At the r2SCAN+rVV10 level, monoclinic KLa$_5$C$_2$Cl$_{10}$ (space group P2$_1$/c) shows a volume per atom of 26.4 Å3/atom. In the lab, it shows a volume of 26.64 Å³/atom (diffraction).
According to r2SCAN+rVV10, hexagonal MgTe (space group P6$_3$/mmc) has a volume per atom of 26.0 Å3/atom. Measurements on MgTe (P63mc) find a volume of 33.00 Å³/atom (diffraction).
At the r2SCAN+rVV10 level, VSb (space group Pmma) shows a volume per atom of 20.1 Å3/atom.
At the r2SCAN level, tetragonal La$_2$NbPt$_3$Ge$_4$ (space group P-4m2) shows a volume per atom of 19.9 Å3/atom.
According to r2SCAN, HfNiSi (space group F-43m) has a volume per atom of 15.9 Å3/atom.
According to r2SCAN, monoclinic La$_8$RuCu$_2$ (space group C2/m) has a volume per atom of 29.7 Å3/atom.
According to r2SCAN, orthorhombic CsLu$_2$Cu$_3$Se$_5$ (space group Cmcm) has a volume per atom of 23.1 Å3/atom. Experimentally, CsLu2Cu3Se5 (Cmcm) has a volume of 23.17 Å³/atom (diffraction).
At the r2SCAN level, RuBiAsO (space group P4/nmm) shows a volume per atom of 17.6 Å3/atom.